DFT results

When Cs4AuH3 (space group Pmmm) is calculated with PET-OMat-S (machine-learned potential), the cell volume per atom is 39 Å³/atom.
When VSn2 (space group I4/mcm) is calculated with BEEF-vdW, the cell volume per atom is 21 Å³/atom. In the lab, VSn2 (Fddd) shows a volume of 20.24 Å³/atom (diffraction).
When C10H8ClN3 (space group P-1) is calculated with rVV10, the cell volume per atom is 10 Å³/atom. Measurements on it find a volume of 10.36 Å³/atom (100 K, diffraction).
When Sr3Ag2Zn2P4 (space group P-3m1) (-2.4% biaxial strain in the (10-10) plane) is calculated with r²SCAN, the cell volume per atom is 22 Å³/atom.
When CrAsS4 (space group C2/m) (started as C2) is calculated with r2SCAN+rVV10, the cell volume per atom is 21 Å³/atom.
We ran r²SCAN on ZrCo5NiGe6 (space group Cmm2) (under biaxial strain of -2% in the (010) plane) and found that its cell volume per atom is 13 Å³/atom.
We ran PBEsol0 on BaCaF2 (space group R-3m) and found that its cell volume per atom is 25 Å³/atom.
We ran HSE06 on LiPbBr3 (space group Pm-3m) and found that its cell volume per atom is 41 Å³/atom.